First-principles data

1. orthorhombic ThSi [Pnma]: HSE06, corrected for spin-orbit coupling formation energy -0.83 eV per atom [expt.: formation enthalpy -30.6 kcal/mol (298 K)]
2. Be2SiO4 [R-3]: revTPSS volume 8.9 Å³ per atom [expt.: volume 8.82 Å³/atom (diffraction)]
3. tetragonal Tl6SI4 [P4/mnc]: B3LYP (remark: it relaxed far from the starting structure) lattice constant a 10.041 Å, lattice constant c 10.283 Å [expt.: a = 9.176, c = 9.588 Å (293 K, diffraction)]
4. tetragonal TlS [I4/mcm], on the r2SCAN+rVV10 structure: QSGW calculated least direct gap 2.21 eV [expt.: TlS (TlS II, α-NaFeO2 type, R-3m): optical gap 1.0 eV (298 K, high-pressure phase retained at ambient pressure, uncertainty 0.1 eV, optical absorption)]
5. tetragonal Hf3Ge2 [P4/mbm]: r2SCAN0 volume 18.7 Å³ per atom
6. ferroelectric LiNbO3 [R3c]: PBE+D3 isotropic shear modulus 63.4 GPa, isotropic Young's modulus 161 GPa, isotropic Poisson's ratio 0.268, elastic constant C11 202 GPa, elastic constant C12 66.1 GPa, elastic constant C13 68.7 GPa [expt.: shear modulus 68 GPa, Young's modulus 170 GPa, Poisson's ratio 0.25, C11 203 GPa (trigonal, 298 K), C12 55 GPa (single crystal, 298 K), C13 75 GPa (single crystal)]
7. Fe2MnSi [Fm-3m]: revTPSS (remark: in its own antiferromagnetic order) net magnetic moment 0.00 μB per atom [expt.: saturation moment per atom 0.4625 μB (2 K, spontaneous magnetization)]
8. tetragonal Cr5B3 [I4/mcm]: BEEF-vdW spin moment of Cr 0.00 μB
9. hexagonal AgYbGe [P-62m]: optB86b-vdW spin moment of Yb 0.00 μB [expt.: ordered moment 1.62 μB (for Yb, neutron diffraction)]
10. hexagonal Ni3Ce7 [P6_3mc]: rVV10 spin moment of Ce 0.33 μB
11. monoclinic CrPbO4 [P2_1/c]: GGA-PBEsol formation energy -1.70 eV per atom [expt.: formation enthalpy -930.9 kJ/mol (298.15 K)]
12. β-GeS2 [P2_1/c]: HSE06+D3 calculated band gap 3.50 eV [expt.: GeS2 (phase not stated): band gap 3.4 eV]
13. Cr2GaC [P63/mmc]: r2SCAN+D3 elastic constant C33 294 GPa, elastic constant C44 107 GPa, elastic constant C66 86.1 GPa
14. cubic BaF2 [Fm-3m]: SCAN volume 19.7 Å³ per atom [expt.: volume 19.86 Å³/atom (diffraction)]
15. orthorhombic Mn2SiO4 [Pnma]: vdW-DF-cx longitudinal speed of sound 6.57 km/s, transverse speed of sound 3.23 km/s, Debye temperature 477 K [expt.: longitudinal speed of sound 6.988 km/s (olivine, single crystal, 298 K, Hill average of single-crystal constants, resonance), transverse speed of sound 3.636 km/s (olivine, single crystal, 298 K, Hill average of single-crystal constants, resonance), Debye temperature 535.2 K (olivine, single crystal, 298 K, from elastic constants, Hill average of single-crystal constants, resonance)]
16. chalcopyrite GaCuS2: r2SCAN+D3 (remark: the highest polar mode's) TO phonon at Γ 369 cm⁻¹